First-principles data

Task: estimate the DFT-HSE06 result for WCoNi6 (Fmmm) (remark: doubtful).
Answer: mean atomic volume 11.4 Å³ per atom

Q: What does DFT-PBEsol give for PtNiBa$_2$O$_6$ (#156)?
A: The mean atomic volume is 14.1 Å³ per atom.

Q: What does MS2 give for Sn$_3$GaMg$_4$Ba$_2$ (#115)?
A: The mean atomic volume is 28.1 Å³ per atom.

Task: estimate the DFT-PBEsol result for chalcopyrite GaLiTe$_2$ (#122).
Answer: mean atomic volume 29.4 Å³ per atom

Q: What does WC give for PbGe3 (P-4m2) (+0.5% biaxial strain in the (110) plane)?
A: The mean atomic volume is 27.1 Å³ per atom.

Q: What does DFT-r2SCAN give for Hf2W7 (P-3m1) (-2% biaxial strain in the (0001) plane)?
A: The mean atomic volume is 16.5 Å³ per atom.

Task: estimate the MACE-MPA-0 (machine-learned potential) result for MnTiVO4 (Cm).
Answer: mean atomic volume 11.4 Å³ per atom

Task: estimate the r2SCAN+rVV10 result for TiSnPb$_2$O$_6$ (#225).
Answer: mean atomic volume 12.7 Å³ per atom

Q: What does PET-OMat-S (machine-learned potential) give for In$_8$Rh$_4$Co$_2$SrBa (#10)?
A: The mean atomic volume is 22.1 Å³ per atom.

Task: estimate the PET-OMat-S (machine-learned potential) result for Ge4SSeTe2 (C2/m, #12).
Answer: mean atomic volume 24.2 Å³ per atom

Q: What does DFT-PBEsol give for TlPd$_7$ (#225)?
A: The mean atomic volume is 15.3 Å³ per atom.

Task: estimate the r2SCAN+D3(BJ) result for C$_6$Cl$_4$O$_2$ (#14) ((001) in-plane biaxial strain of +1.5%).
Answer: mean atomic volume 16.8 Å³ per atom
Experiment gives unstrained C6Cl4O2 (P21/c) a volume of 16.71 Å³/atom (123 K, diffraction).

Task: estimate the DFT-HSE06 result for InLi$_2$BS$_4$ (#82).
Answer: mean atomic volume 18.7 Å³ per atom

Q: What does DFT-r2SCAN give for tetragonal InAgS$_2$?
A: The mean atomic volume is 24.6 Å³ per atom.
When InAgS2 (I-42d) is measured, the volume is 24.16 Å³/atom (diffraction).

Q: What does DFT-r2SCAN give for Ag5Au2 (I4/mmm) (-2% biaxial strain in the (100) plane)?
A: The mean atomic volume is 17.0 Å³ per atom.

Q: What does DFT-HSE06 give for CdZrF6 (P-31c) (-0.5% biaxial strain in the (0001) plane)?
A: The mean atomic volume is 17.1 Å³ per atom.

Q: What does DFT-HSE06 give for Ga$_2$Se$_2$Te (#109) ((100) in-plane biaxial strain of -1%)?
A: The mean atomic volume is 28.9 Å³ per atom.
In the lab, unstrained Ga2Se2Te (I41md) shows a volume of 28.26 Å³/atom (diffraction).

Q: What does DFT-r2SCAN give for LaAgTiO4 (P4/nmm) (at 9 GPa)?
A: The mean atomic volume is 12.6 Å³ per atom.
As measured, LaAgTiO4 (P4/nmm) at ambient pressure has a volume of 13.31 Å³/atom (diffraction).

Task: estimate the r2SCAN+SOC result for Ru$_4$Ti$_3$Mg (#166) ((0001) in-plane biaxial strain of -1%).
Answer: mean atomic volume 14.3 Å³ per atom

Q: What does r2SCAN+D3(BJ) give for MoP$_2$ (#36) (uniaxial strain ∥ [100]: -1.5%)?
A: The mean atomic volume is 14.4 Å³ per atom.

Task: estimate the DFT-r2SCAN result for BTl$_3$Al$_3$Sb$_7$ (#160).
Answer: mean atomic volume 31.1 Å³ per atom

Q: What does DFT-r2SCAN give for hexagonal Laves phase Os$_2$Y ((0001) in-plane biaxial strain of +3.6%)?
A: The mean atomic volume is 18.3 Å³ per atom.

Q: What does EAM (force field) give for AgTi$_2$ (#65)?
A: The mean atomic volume is 17.9 Å³ per atom.

Task: estimate the DFT-r2SCAN result for Pt$_7$Zr$_4$Ge$_6$ (#229) (at p = 2.5 GPa).
Answer: mean atomic volume 16.7 Å³ per atom